1. trigonal GeMgN2 (P3m1): GW (G0W0@PBEsol) theoretical smallest direct gap 1.304 eV [expt.: GeMgN2 (Pna21): band gap = 4.28 eV (film, optical transmittance)]
2. zinc-blende BP: GW (G0W0@PBE) theoretical smallest direct gap 4.283 eV [expt.: BP (F-43m): smallest direct gap = 4.25 eV (film, photo- and electroreflectance)]
3. hexagonal diamond Si (P6_3/mmc), +0.5% uniaxial strain along [11-20]: PBE theoretical smallest direct gap 0.920 eV [expt.: unstrained Si (diamond, Fd-3m): smallest direct gap = 3.4 eV (approximate)]
4. cubic F2Sr (Fm-3m), at 10 GPa: GW (G0W0@PBE) theoretical smallest direct gap 10.89 eV
5. zinc-blende AlP (F-43m), at 3 GPa: PBEsol theoretical smallest direct gap 3.404 eV [expt.: AlP (zincblende, F-43m) at ambient pressure: smallest direct gap = 3.63 eV (4 K, optical)]
6. wurtzite GaN (P63mc), -0.75% biaxial strain in the (0001) plane: PBE theoretical smallest direct gap 1.988 eV [expt.: unstrained GaN (P63mc): band gap = 3.4 eV (bulk)]
7. trigonal ordered In0.5Al0.5Sb (P3m1): GW (G0W0@PBE) theoretical smallest direct gap 1.052 eV
8. cubic Ca3NSb (Pm-3m), -3% biaxial strain in the (111) plane: PBE+D4 theoretical smallest direct gap 0.191 eV